ordered NiGe0.125Si0.875 [Pm, no. 6], +2% (100) biaxial strain by MACE-MPA-0 (machine-learned potential) -> volume 12 Å³/atom
ordered In0.5Ga0.5N [P3m1, no. 156], -1.5% (11-20) biaxial strain by revPBE+D3(BJ) -> mean electron mass 0.06 m_e
ordered Sn0.25Si0.75 [R-3m, no. 166], in the unit cell of GeSi3 by revTPSS -> density of states within about 0.2 eV of the Fermi level 0.417 states/eV per atom, mean Fermi velocity 9.462 10⁵ m/s
ordered Si3.5Ge0.5C3 [R3m, no. 160], at a pressure of 1 GPa by rSCAN (remark: doubtful) -> density of states within about 0.4 eV of the Fermi level 0.114 states/eV per atom
ordered GeSe0.5Te0.5 [R-3m, no. 166] by GGA-PBE -> lattice constant a 4.131 Å, lattice constant c 20.18 Å, density 5.876 g/cm³, mean distance to the nearest neighbour 2.889 Å
body-centered cubic potassium, at a pressure of 1 GPa by GGA-PBE -> theoretical band gap 0.0 eV; vs experiment: K (bcc, Im-3m) at ambient pressure: band gap 0 eV (a metal, no gap)
Ge2S5SbSc, two-dimensional structure, ε_xx = +2%, other strain components zero, x ∥ shortest lattice vector by GGA-PBE (remark: doubtful) -> electron affinity 5.6 eV
TiSn3Se8 [P-3m1], -2% uniaxial strain along [1-100] by PBE+D3(BJ) -> mean transverse strain 0.666 %
LuAP (LuAlO3) [R32, no. 155] by r²SCAN -> mean electron mass 0.44 m_e
Rb2Pd3Se4 [Fddd], +0.5% uniaxial strain along [010] by GGA-PBEsol -> theoretical smallest direct gap 0.971 eV
SnSi3Ge4 [I-42m] by GGA-PBE -> energy relative to the P-4m2 order -6.119 meV/atom
Bi6Te5Se [P3m1], -1% biaxial strain in the (0001) plane by HSE06@PBE (remark: doubtful: the step to a band edge, which was taken from another method's bands, may not hold here) -> theoretical smallest direct gap 0.152 eV
NiAs-type CrTe [P63/mmc], +1% uniaxial strain along [11-20] by GGA-PBEsol -> net moment 1.7 μB/atom; vs experiment: unstrained CrTe (P63/mmc): saturation moment per atom 1.2 μB
Nb2Se5 [I4/mmm], at 2 GPa by GFN1-xTB (tight binding) (remark: doubtful: it relaxed to a cell whose proportions differ from the given one's by over 8%) -> volume 36 Å³/atom
γ-silicon nitride [Fd-3m, no. 227] by r²SCAN -> volume 8 Å³/atom; vs experiment: Si3N4 (P63/m): volume 10.40 Å³/atom (295 K, diffraction)
Ni2Pt [Immm, no. 71] by GGA-PBEsol -> net moment 0.6 μB/atom
O6PbSrTi2 [P4mm, no. 99], P4mm atomic arrangement with 67% mixed pairs by HSE -> theoretical band gap 2.7 eV; vs experiment: Pb0.5Sr0.5TiO3 (alloy): optical gap 3.55 eV (film)
TiPdSi2 [Pmc21], +1% biaxial strain in the (100) plane, other dimensions held by r²SCAN -> theoretical band gap 0.0 eV
Bi2Te3 [R-3m] by PBE+D4 -> lowest optical phonon at the zone centre (negative if imaginary) 42.32 cm⁻¹
C6NbSi5 [P3m1, no. 156] by SevenNet-0 (machine-learned potential) -> volume 11 Å³/atom
zincblende Si0.5Ge0.5, at a pressure of 4 GPa by MACE-MPA-0 (machine-learned potential) -> volume 21 Å³/atom
ordered Ta0.5Nb0.5C [P-6, no. 174], biaxially strained by -2.4% in the (0001) plane, cell otherwise fixed by GGA-PBEsol (remark: doubtful: the cell may not be fully relaxed) -> density of states within about 0.4 eV of the Fermi level 0.504 states/eV per atom, energy relative to the unstrained cell 24.63 meV/atom, mean in-plane stress, positive in tension -13.78 GPa
Pb3SnTe4 [P4/mmm, no. 123] by GGA-PBE -> shear modulus (Hill average) 24.72 GPa, Young's modulus (Hill average) 61.23 GPa, elastic constant C11 71.26 GPa, elastic constant C12 41.89 GPa, elastic constant C13 5.17 GPa
LiNbO3-type FeO3Ti by GGA-PBEsol -> density of states within about 0.2 eV of the Fermi level 0.503 states/eV per atom